Calculated properties

[r2SCAN-L] tetragonal IrCu2Al3 in P4/mmm, neutral Ir(Cu), 24-atom cell, from the pure elements (remark: doubtful: it includes the strain energy of another functional's geometry): E_f = -1.9 eV
[LDA] hexagonal InVSe2 in P-6m2, (11-20)-oriented surface, 9.8 Å film: density of electronic states g(E) within roughly 0.2 eV on either side of the Fermi level = 0.507 states/eV per atom
[GAM] cubic palladium diarsenide (PdAs2) in Pa-3: volume = 20 Å³ per atom [experimental value: volume = 17.81 Å³/atom (diffraction)]
[optPBE-vdW] hexagonal CsY2TlSe4 in P-6m2, (11-20)-oriented surface, 8.3 Å film: valence band maximum below the vacuum level = 4.7 eV
[HSE06] monoclinic Ag2Au7Cu in Pm: density of electronic states g(E) within roughly 0.4 eV on either side of the Fermi level = 0.213 states/eV per atom
[WC] tetragonal Fe4CoPd2Ni in I4/mmm: magnetic moment per atom = 1.7 Bohr magnetons per atom
[r2SCAN+D3(BJ)] triclinic CaSb2F12 in P-1, atomically thin sheet, 2 layers: cleavage energy = 0.2 J m-2
[HSE06] orthorhombic perovskite calcium ruthenium trioxide, (001)-oriented surface, 5.3 Å film (remark: doubtful): EA = 3.7 eV
[r²SCAN] triclinic BaSnNb2O8 in P-1, neutral V(Nb), 36-atom cell, from the pure elements: E_f = 13.4 eV
[PBEsol] tetragonal RuIr2Co in I-4m2, neutral V(Co), 32-atom cell, from the pure elements (remark: doubtful: the cells may be in different spin or electronic states, so their differences needn't come from the stated change): E_f = 2.1 eV
[HSE06] orthorhombic Ca3Zn11 in Immm: calculated electronic band gap = 0.0 eV
[optPBE-vdW] monoclinic Zr6NbMoC8 in C2/m, neutral Nb(Zr) (site 3 of 3), 48-atom cell: density of electronic states g(E) within roughly 0.4 eV on either side of the Fermi level = 0.268 states/eV per atom
[HSE06] alpha-ZrSi in Pnma, (110) surface, 5.0 Å film: calculated electronic band gap = 0.0 eV [experimental value: bulk ZrSi (B27, Pnma): band gap = 0 eV (metallic, no gap)]
[PBEsol] orthorhombic NiTi in Pnma: ΔHf = -0.4 eV atom⁻¹ [experimental value: NiTi (phase not stated): formation enthalpy = -67 kJ/mol (298 K)]
[LDA] Mn2Zn5, (001) film, about 10 Å thick ({11-23} on the underlying hexagonal axes), with Fe for the outermost Mn: density of electronic states g(E) within roughly 0.2 eV on either side of the Fermi level = 0.676 states/eV per atom, spin polarization near the Fermi level = -39.48 %, largest local magnetic moment (spin contribution) = 2.820 μ_B
[r2SCAN+rVV10] tetragonal CaRh2Ge2 in I4/mmm, (100)-oriented surface, 6.2 Å film: density of electronic states g(E) within roughly 0.2 eV on either side of the Fermi level = 0.554 states/eV per atom
[PET-MAD-S 1.6 (machine-learned potential)] antiperovskite Sc3InN in Pm-3m, Sr(In), 1 in 8: substitution energy E_sub = 5.4 eV
[r²SCAN] hexagonal NaBeP in P63/mmc, (11-20)-oriented surface, 9.2 Å film: E_surf = 1.0 J m-2
[HSE06] scandium aluminate perovskite in Pnma, Fe(Al), 1 in 8: substitution energy E_sub = 3.9 eV
[PBEsol] orthorhombic WMo2Ru5 in Fmm2: calculated electronic band gap = 0.0 eV
[r²SCAN] Sn6GaGe8C3 in P1, far pair: density of electronic states g(E) within roughly 0.4 eV on either side of the Fermi level = 0.108 states/eV per atom
[r2SCAN+D3(BJ)+SOC] RhAuCuZn in F-43m, (110) surface, 6.4 Å film: calculated electronic band gap = 0.0 eV
[LDA] Zr2Ge3SiN8 in R3m, Sb substituting for Si, 1 in 4: calculated largest Eg near the Fermi energy = 0.534 eV, calculated energy separation between the highest filled and lowest empty states = 0.000 eV
[PBEsol+DMFT] tetragonal CuAsO4 in I-4: max. long-lived d moment (PM state) = 0.010 μ_B, instantaneous d-shell moment (maximum over sites) = 0.827 μ_B
[revTPSS] RuNi3Si8 in Fmmm, neutral Ni interstitial, 24-atom cell: density of electronic states g(E) within roughly 0.4 eV on either side of the Fermi level = 0.230 states/eV per atom
[MACE-MPA-0 (machine-learned potential)] hexagonal LaNi6Si4 in P-6m2, In(Si) (9-fold site), 1 in 12: substitution energy E_sub = 2.1 eV
[r2SCAN+D3(BJ)] monoclinic Mg2Sn3ZnO6 in Pm, neutral V(Mg) (site 2 of 2), 24-atom cell: average nearest-neighbor outward relaxation at the defect site = 0.116 Å, largest displacement magnitude among host-lattice atoms = 0.430 Å
[r²SCAN] tetragonal Sr2Au2Bi in P4/mbm, Cu(Au), 1 in 12: substitution energy E_sub = 1.2 eV
[PBEsol] tetragonal SnSTe in I41md, As(Te), 1 in 8: density of electronic states g(E) within roughly 0.4 eV on either side of the Fermi level = 0.341 states/eV per atom
[PBEsol+D3(BJ)] triclinic Ag4In2B2PSe7 in P1, far pair (remark: doubtful: it includes the strain energy of another functional's geometry): pair association energy (negative favors association) = -0.020 eV
[HSEsol+SOC] tetragonal Sn2HgBi2 in P4/mbm, (100)-oriented surface, 12.9 Å film: calculated electronic band gap = 0.0 eV
[HSEsol] CaMgAgGa in F-43m, (110) surface, 12.2 Å film: work function φ = 3.5 eV